Q: What does MACE-MPA-0 (machine-learned potential) give for GeSb2Se4 (I-4m2) (remark: without LO-TO splitting)?
A: The highest optical phonon frequency at Γ is 142 cm-1.

Task: estimate the PBEsol result for wurtzite aluminum arsenide (P6<sub>3</sub>mc, No. 186) (under biaxial strain of +3% in the (0001) plane, other dimensions fixed).
Answer: total energy per atom referenced to zero strain 21.27 meV atom⁻¹ and half-trace of the in-plane stress tensor (compression negative) 4.700 GPa

Task: estimate the PBE+D3(BJ) result for PbSiCl6 (C2) (+2.4% uniaxial strain along [100], other dimensions held).
Answer: mean nearest-neighbor separation 2.315 Å, shortest Cl–neighbor distance in the first coordination shell 2.215 Å and maximum first-shell Cl–neighbour separation r<sub>max</sub> 2.254 Å

Q: What does SCAN give for MgZnHF3 (Cmcm)?
A: The calculated smallest direct gap is 5.946 eV.

Q: What does LDA give for D03 triiron aluminide?
A: The mean density of states in a window of roughly ±0.2 eV centred on E<sub>F</sub> is 1.025 states/eV per atom, the ⟨v<sub>F</sub>⟩ is 2.080 10⁵ m/s, the spin polarization around the Fermi energy is -3.84 % and the maximum local spin moment is 2.237 μB.
Measurements on it find an ordered moment of 2.14 μB (for Fe, Fe I site).

Task: estimate the rVV10 result for Ge2VSbTe5 (P3m1).
Answer: electronic DOS g(E<sub>F</sub>) 0.504 states/eV per atom, spin polarization around the Fermi energy 92.36 % and maximum local spin moment 2.095 μB

Q: What does r2SCAN+rVV10 give for orthorhombic SnHfS<sub>4</sub> (Cmmm, No. 65)?
A: The mean density of states in a window of roughly ±0.2 eV centred on E<sub>F</sub> is 0.040 states/eV per atom.

Task: estimate the PBE result for rhombohedral Zn<sub>2</sub>SSe (R3m, No. 160) (remark: doubtful).
Answer: average electronic part of the relative permittivity 6.633 and direction-averaged n(0) 2.575

Task: estimate the PBEsol result for Na2Co3P2Cl2 (C2/c).
Answer: enthalpy of formation -0.42 eV/atom

Task: estimate the r2SCAN result for a two-dimensional structure of WSSe.
Answer: CBM effective mass 0.32 m_e

Task: estimate the r2SCAN+D3(BJ) result for orthorhombic bismuth selenoiodide (Pnma, No. 62).
Answer: calculated smallest direct gap 1.887 eV
In the lab, BiSeI (Pnma) shows a smallest direct gap of 1.39 eV (film, room-temperature photoluminescence peak).

Task: estimate the LDA result for trigonal HgCd<sub>2</sub>F<sub>6</sub> (P-3m1, No. 164) ((0001)-plane biaxial strain: +1.5%).
Answer: CBM effective mass 0.35 m_e

Q: What does WC give for VFe (Pm-3m)?
A: The calculated energy band gap is 0.00 eV.

Task: estimate the PET-OMAD-S (machine-learned potential) result for rhombohedral Ti<sub>2</sub>Hf<sub>3</sub>N<sub>5</sub> (R-3m, No. 166) (+2% [0001] uniaxial strain, lateral dimensions fixed).
Answer: total energy per atom referenced to zero strain 4.699 meV atom⁻¹ and stress along the uniaxial loading direction (positive for tension) 7.133 GPa

Q: What does GFN1-xTB (tight binding) give for hexagonal boron nitride (P-6m2, No. 187) (remark: without LO-TO splitting)?
A: The highest optical phonon frequency at Γ is 1255 cm-1.
Experimentally, BN (hexagonal, AA' stacking, P63/mmc) has a highest zone-centre phonon of 1367 cm⁻¹ (infrared spectroscopy).

Q: What does LDA give for rock-salt rubidium chloride (Fm-3m, No. 225) (P = 6 GPa)?
A: The calculated smallest direct gap is 5.466 eV.
In experiments on RbCl (rocksalt, Fm-3m) at ambient pressure, the band gap is 8.2 eV (80 K, direct, Γ15(3/2)-Γ1 interband threshold, optical absorption).

Q: What does PW91 give for hexagonal cobalt monosilicide (P6<sub>3</sub>/mmc, No. 194) (hexagonal wurtzite as starting point)?
A: The mean density of states in a window of roughly ±0.2 eV centred on E<sub>F</sub> is 0.819 states/eV per atom.

Q: What does GFN1-xTB (tight binding) give for fluorite titanium dioxide?
A: The mean atomic volume is 9.1 Å³/atom.
Measurements on TiO2 (P42/mnm) find a volume of 10.41 Å³/atom (diffraction).

Q: What does LDA give for In2NP (P-6m2)?
A: The ⟨v<sub>F</sub>⟩ is 2.340 10⁵ m/s.

Task: estimate the PET-OMat-S (machine-learned potential) result for GeSi3C3Sn (P3m1) (+1.2% biaxial strain in the (11-20) plane).
Answer: mean atomic volume 14.5 Å³/atom

Q: What does PBE give for tetragonal MoWO<sub>6</sub> (P4cc, No. 103) (P = 2.5 GPa)?
A: The calculated smallest direct gap is 0.900 eV.

Q: What does PBEsol give for CdMnTe2 (Cm) (+2.4% uniaxial strain along [010])?
A: The maximum first-shell Mn–neighbour separation r<sub>max</sub> is 2.717 Å and the avg. transverse strain ε<sub>T</sub> is -0.903 %.

Task: estimate the PBE result for InB2N3 (Cmc21) (+1.5% biaxial strain in the (100) plane).
Answer: mean atomic volume 8.8 Å³/atom

Q: What does PBE give for cubic AlCuCs<sub>2</sub>I<sub>6</sub> (Fm-3m, No. 225) (remark: doubtful)?
A: The mean density of states in a window of roughly ±0.2 eV centred on E<sub>F</sub> is 0.132 states/eV per atom.

Q: What does PET-MAD-S 1.6 (machine-learned potential) give for trigonal Ca<sub>2</sub>SrF<sub>6</sub> (P-3m1, No. 164)?
A: The enthalpy of formation is -4.26 eV/atom.

Q: What does r2SCAN+D3(BJ) give for SbGaSe2Te (Cm)?
A: The calculated energy band gap is 0.00 eV.

Task: estimate the PBE result for cubic Zr<sub>2</sub>YNaO<sub>6</sub> (Fm-3m, No. 225).
Answer: calculated smallest direct gap 2.479 eV

Task: estimate the HSE06@PBE result for LuAlO3 (C2/m).
Answer: calculated energy band gap 6.06 eV

Task: estimate the r2SCAN+rVV10 result for TaMoS2Se2 (P-6m2) (-3% biaxial strain in the (0001) plane).
Answer: mean density of states in a window of roughly ±0.2 eV centred on E<sub>F</sub> 0.543 states/eV per atom

Q: What does GFN1-xTB (tight binding) give for trigonal W<sub>2</sub>SSe<sub>3</sub> (P3m1, No. 156) (under uniaxial strain of +0.75% in the [1-100] direction)?
A: The total energy per atom referenced to zero strain is 0.576 meV atom⁻¹ and the stress along the uniaxial loading direction (positive for tension) is 1.335 GPa.

Task: estimate the HSE06@PBE result for monoclinic Ge<sub>4</sub>SeS<sub>3</sub> (Pm, No. 6).
Answer: calculated energy band gap 1.38 eV

Task: estimate the PBE result for monoclinic GaIn<sub>2</sub>AlN<sub>2</sub>As<sub>2</sub> (P2, No. 3) (under uniaxial strain of +0.8% in the [010] direction).
Answer: mean density of states in a window of roughly ±0.2 eV centred on E<sub>F</sub> 0.164 states/eV per atom, total energy per atom referenced to zero strain 0.230 meV atom⁻¹ and stress along the uniaxial loading direction (positive for tension) 0.428 GPa